Formula	Symmetry	System	Theory	Remark	Result	experiment
Ta5NbC2N4	Amm2	-	MACE-MPA-0 (machine-learned potential)	-	shear modulus (Hill average) 91.12 GPa; Young's modulus (Hill average) 247.9 GPa; Poisson's ratio (Hill average) 0.360; longitudinal speed of sound in a polycrystal 5.674 km/s; transverse speed of sound in a polycrystal 2.652 km/s; elastic Debye temperature 393.7 K	-
Zn3Se2Te	Imm2	-	HSE03	-	calculated smallest direct gap 1.888 eV	-
CaZnGe	F-43m	-	MS1	-	volume 22 Å³/atom	-
MgHg3SSe2Te	Cm	(100) biaxial strain, ε = +2.4%	r2SCAN	-	calculated smallest direct gap 0.243 eV	-
CuAlSSe	Cc	-	SevenNet-0 (machine-learned potential)	-	formation energy -0.7 eV/atom	-
Mg3BiClI2	Pm	-	PBEsol	-	calculated band gap 0.6 eV	-
GaAlAs2	P3m1	(0001) plane strained biaxially by +1.5%, remaining dimensions unchanged	HSE06	-	calculated band gap 1.4 eV	-
RhCu3	P-6m2	-	vdW-DF-C09	-	formation energy 0.1 eV/atom	-
MgInGaO4	R3m	-1% biaxial strain in the (0001) plane	r2SCAN	-	volume 12 Å³/atom	-
TaNb2Se6H3	Cm	-	LDA	doubtful	mean electron effective mass 0.58 m_e	-
RbAuI2	P63/mmc	-	r2SCAN	doubtful	hole mass (harmonic mean over directions) 1.382 m_e	-
HfZrPtSe6	P3m1	applied [11-20]–[1-100] shear of +2.25%	r2SCAN+D3(BJ)	-	mean distance to the nearest neighbour 2.612 Å; shortest distance from Zr to its first shell of neighbours 2.672 Å; longest distance from Zr to its first shell of neighbours 2.692 Å	-
2H-SiC	-	+1% [11-20] uniaxial strain	PBEsol	-	volume 10 Å³/atom	unstrained SiC (P63mc): volume = 10.34 Å³/atom (diffraction)
Zr2Al	I4/mcm	-	HSE06	without LO-TO splitting	highest zone-center phonon frequency 363 cm-1	-
LiAgCu	Imm2	-	LDA	-	volume 13 Å³/atom	-
Mg2SSe	I-42d	(001) biaxial strain, ε = -3%	PBE0	-	calculated smallest direct gap 4.721 eV	-